DFT results

PBEsol run on KRbNa2S2 (P4mm) finished: elastic Debye temperature θD = 255.2 K
rVV10 run on MoCl6 (P-31m, No. 162), at a pressure of 2 GPa finished: calculated Eg (direct) = 0.751 eV
r2SCAN run on Ti2Rh (I4/mmm, No. 139), -1% (100) biaxial strain finished: average volume per atom = 15.0 Å³/atom
PET-OMAD-S (machine-learned potential) run on BaSrAlNbO6 (F-43m) finished: incompressibility = 169 GPa
SevenNet-0 (machine-learned potential) run on Sn3Ge4C (P3m1, No. 156), at a pressure of 3 GPa (remark: doubtful: it relaxed to a cell whose proportions differ from the given one's by over 8%) finished: average volume per atom = 22.9 Å³/atom
N12 run on MgZn5SSe5 (Cm, No. 8) finished: formation energy per atom = -0.59 eV atom⁻¹
PBEsol run on pyrite-type silica, at a pressure of 3 GPa (remark: without LO-TO splitting) finished: top zone-centre optical mode = 814 cm^-1; vs expt.: SiO2 (rutile (stishovite), P42/mnm) at ambient pressure: highest zone-centre phonon = 967 cm⁻¹ (Raman scattering)
r²SCAN+D3(BJ)+SOC run on WNb2Mo3 (Cmmm) finished: average volume per atom = 16.1 Å³/atom
HSE06 run on VSe (vanadium monoselenide) (P63/mmc, No. 194), +2% [0001] uniaxial strain, lateral dimensions fixed (remark: not the ground state) finished: calculated Eg = 1.56 eV
PBEsol0 run on ottemannite (tin sesquisulfide) (Pnma, No. 62), +0.5% uniaxial strain parallel to [010] finished: calculated Eg (direct) = 2.028 eV, strain energy per atom = 0.140 meV/atom, uniaxial normal stress (compression negative) = 0.389 GPa
vdW-DF2 run on Zn3Y6Al2In (Immm, No. 71) (remark: doubtful: it includes the strain energy of another functional's geometry) finished: formation energy per atom = -0.41 eV atom⁻¹
PBEsol run on BaSi2 (barium disilicide) (P6/mmm, No. 191), -3% (11-20) biaxial strain, out-of-plane dimension fixed (remark: without LO-TO splitting) finished: top zone-centre optical mode = 476 cm^-1; vs expt.: BaSi2 (orthorhombic, Pnma): highest zone-centre phonon = 486 cm⁻¹ (film, Raman microscopy)
GFN1-xTB (tight binding) run on Ga8P3As4Sb (Pm, No. 6) finished: average volume per atom = 24.0 Å³/atom
rMS-RPBEl run on Y4Ir3Pd (P4/mmm) finished: average DOS within approximately ±0.2 eV of the Fermi level = 0.520 states/eV per atom
HSE06 run on InAlP2 (R3m), +3% biaxial strain in the (11-20) plane finished: calculated Eg (direct) = 1.696 eV; vs expt.: In0.5Al0.5P (zincblende random alloy, F-43m): smallest direct gap = 2.6 eV (film, low-temperature optical absorption)
DD-RSH-CAM run on CaHfSi2O7 (C2) finished: calculated Eg = 9.05 eV